Computed values

compound & symmetry & functional & volume [Å³/atom] & experiment \\
\hline
ScNbSb & I4/mmm, #139 & r²SCAN & 21.2 & - \\
CuNi₂O₃ & I4/mmm, #139 & r²SCAN & 9.1 & - \\
KAuTe & R3m, #160 & r²SCAN & 34.1 & KAuTe (P63/mmc): volume = 30.36 Å³/atom (diffraction) \\
Fe₇BC₂ & Cmc2₁, #36 & GGA-PBE & 9.2 & - \\
Na₂MnCl₄ & Pbam, #55 & r2SCAN+U+rVV10 & 22.1 & volume = 22.66 Å³/atom (diffraction) \\
rhombohedral YOF & - & HSE & 13.1 & volume = 13.10 Å³/atom (diffraction) \\
BiRhTe & P2₁3, #198 & r2SCAN+D4 & 23.3 & - \\
CaFeF₅ & C2/c, #15 & r2SCAN+U+rVV10 & 14.3 & CaFeF5 (P21/c): volume = 14.11 Å³/atom (diffraction) \\